[LDA] Ba2SnTe3 [C2/c] (remark: doubtful): electron effective mass m* = 0.51 m_e
[HSE06] Rh5Zn4Al [P4/mmm]: calculated bandgap energy = 0.00 eV
[rev-vdW-DF2] PF4 [P1]: electron effective mass m* = 1.21 m_e
[PBEsol] W4ReMo3Sn4 [Amm2], -0.75% isotropic strain within the (100) plane: volume = 18.1 Å³ per atom
[SevenNet-0+D3(BJ) (machine-learned potential)] Zn2CdO3 [Cmc21]: volume = 13.5 Å³ per atom
[BEEF-vdW] FePt3 [I4/mmm] (remark: not the ground state): volume = 15.2 Å³ per atom [measured: FePt3 (Pm-3m): volume = 14.42 Å³/atom (diffraction)]
[optPBE-vdW] Fe2Mn7 [P-62m]: average DOS within approximately ±0.2 eV of the Fermi level = 1.373 states/eV per atom
[PBEsol] Ba2BiVN4 [P4mm]: average DOS within approximately ±0.2 eV of the Fermi level = 0.154 states/eV per atom
[PBEsol] VCo4Ga3 [I4/mmm]: E_form = -0.35 eV/atom
[PET-OMat-S (machine-learned potential)] BAlPSb [Fmm2]: volume = 19.5 Å³ per atom
[LDA] ZrAuF6 [Fm-3m]: average DOS within approximately ±0.2 eV of the Fermi level = 0.735 states/eV per atom
[HSE06] CaFe7O12 [Im-3], same cell size and shape as CaZn7O12: calculated bandgap energy = 0.00 eV
[HSE06] Li4UO5 [I4/m]: E_form = -2.65 eV/atom [measured: formation enthalpy = -2639.4 kJ/mol, or -2.7356 eV/atom (298.15 K, solution calorimetry)]
[r2SCAN] InNbP2O8 [C2/m], at 9 GPa (remark: doubtful: the result may have an error that comes from the set-up or the analysis): optical reflectivity at a wavelength of 589 nm = 5.354 %, index of refraction at 589 nm = 1.600, extinction coefficient k at 589 nm = 0.046
[PBEsol] SmAuGe [Cmc2_1], -2% isotropic strain within the (0001) plane: largest Au–ligand distance in the first coordination shell = 2.531 Å, lattice strain perpendicular to the (0001) planes = 3.625 %
[PBEsol] TiCo8 [I4/mmm], -0.8% uniaxial strain along [001]: volume = 10.7 Å³ per atom
[PBEsol] WS3 [P-42_1m]: average DOS within approximately ±0.4 eV of the Fermi level = 0.530 states/eV per atom
[PBEsol] Ti3NbC2N2 [R-3m], at 12 GPa: volume = 9.5 Å³ per atom
[BEEF-vdW] Co2PtCu4 [Imm2]: average DOS within approximately ±0.2 eV of the Fermi level = 0.872 states/eV per atom, spin polarisation near the Fermi level = -61.13 %, maximum atom-resolved spin moment = 1.651 Bohr magnetons
[PBEsol] Sc3SbTe2 [C2/m], atomic ordering with C2/m symmetry: E_form = -1.12 eV/atom
[r2SCAN] Ba4AgAuO6 [Cmcm]: unit cell dimension a = 13.26 Å, b-axis lattice constant = 5.806 Å, length of lattice vector c = 11.43 Å, ρ = 7.173 g/cm3, mean nearest-neighbour distance = 2.244 Å, shortest bond length from O to its first coordination sphere = 2.008 Å [measured: a = 13.275, b = 5.782, c = 11.396 Å (diffraction, on the paper's own axes)]
[LDA] Zr2CoRuSi2 [C2/m]: average DOS within approximately ±0.2 eV of the Fermi level = 0.575 states/eV per atom
[r2SCAN] LaScAl2O6 [P4/mmm]: unit cell dimension a = 3.702 Å, length of lattice vector c = 7.393 Å, ρ = 5.472 g/cm3, mean nearest-neighbour distance = 1.984 Å, shortest bond length from O to its first coordination sphere = 1.783 Å, largest O–ligand distance in the first coordination shell = 1.913 Å
[r2SCAN+D3(BJ)] OsCl2F6 [R-3]: E_form = -1.44 eV/atom
[PBEsol] wurtzite BeO [P6_3mc], -2.4% strain applied along the [1-100] axis: calculated bandgap energy = 7.50 eV [measured: unstrained BeO (P63mc): band gap = 10.59 eV (ground-state structure, not zinc-blende; at Γ)]
[PBEsol] AgFeSnSe4 [Imma], +2% isotropic strain within the (001) plane: average DOS within approximately ±0.4 eV of the Fermi level = 0.631 states/eV per atom, spin polarisation near the Fermi level = -48.94 %, maximum atom-resolved spin moment = 0.929 Bohr magnetons, strain energy = 3.948 meV per atom, average in-plane stress (tensile positive) = 1.482 GPa
[vdW-DF-cx] rhombohedral BiFeO3 [R3c]: net magnetization = 0.00 μB/atom [measured: BiFeO3 (perovskite): saturation moment per atom = 0.01 μB (in a saturating field, 5 K, weak ferromagnetism of canted antiferromagnet, epitaxial film, SQUID magnetometry)]
[GAM] HfAu4Zn [C2/m]: volume = 18.4 Å³ per atom
[HSE06+D3(BJ)] C7H5Br2NO2 [P-1], -1.5% uniaxial strain along [001]: calculated lowest direct bandgap = 3.840 eV, harmonic average of the effective mass of holes over crystal directions = 2.881 m_e
[r2SCAN+SOC] Lu2CrAlO6 [P4/mmm] (remark: not the ground state): maximum atom-resolved spin moment = 2.717 Bohr magnetons, maximum absolute local orbital moment = 0.020 Bohr magnetons
[PET-OMat-S (machine-learned potential)] FeCoGa [P3m1]: K_0 = 164 GPa
[r2SCAN] TaNbAu6Zn4 [P4/mmm], at 10 GPa: (V − V_0)/V_0 = -5.492 %